We ran GGA-PBE on B₂SiV₅ T2 phase (+1% [110] uniaxial strain) and found that its volume is 11.3 Å³ per atom. In experiments on unstrained B2SiV5 (I4/mcm), the volume is 11.38 Å³/atom (diffraction).

When GeSi5 (space group C2/m) (-0.5% uniaxial strain along [001]) is calculated with Tersoff (force field), the volume is 20.4 Å³ per atom.

We ran SCAN on Co₃Fe (space group Cmmm) and found that its volume is 11.0 Å³ per atom.

When GaGeSbTe₄ (space group R3m) is calculated with rev-vdW-DF2, the volume is 29.5 Å³ per atom.

When BrHgMgSb (space group R3m) is calculated with PET-OMat-S (machine-learned potential), the volume is 37.0 Å³ per atom.

We ran MACE-MPA-0 (machine-learned potential) on NaGaH₄ (sodium tetrahydrogallate) (space group P4₂/nmc) and found that its volume is 13.1 Å³ per atom. Experimentally, NaGaH4 (Cmcm) has a volume of 13.32 Å³/atom (diffraction).

We ran EAM (force field) on AgAl₂Ti (space group P3m1) and found that its volume is 17.3 Å³ per atom.

When Cu₅In₃O₄ (space group C2/m) is calculated with MACE-MPA-0 (machine-learned potential), the volume is 16.7 Å³ per atom.

We ran r²SCAN on CeHf₃Si₄ (space group Pm) (+0.5% [100] uniaxial strain) and found that its volume is 18.4 Å³ per atom.

When SrTiO₃ (strontium titanium oxide) (space group P4/mbm) (+0.8% (110) biaxial strain) is calculated with GGA-PBEsol, the volume is 12.0 Å³ per atom. When unstrained SrTiO3 (Pm-3m) is measured, the volume is 11.85 Å³/atom (diffraction).

When MnFeNi2 (space group Pmmm) (+0.75% biaxial strain in the (010) plane) is calculated with MEAM (force field), the volume is 11.7 Å³ per atom.

When As₃In₈P₅ (space group Pm) (+2.4% [100] uniaxial strain) is calculated with GGA-PBE, the volume is 27.9 Å³ per atom.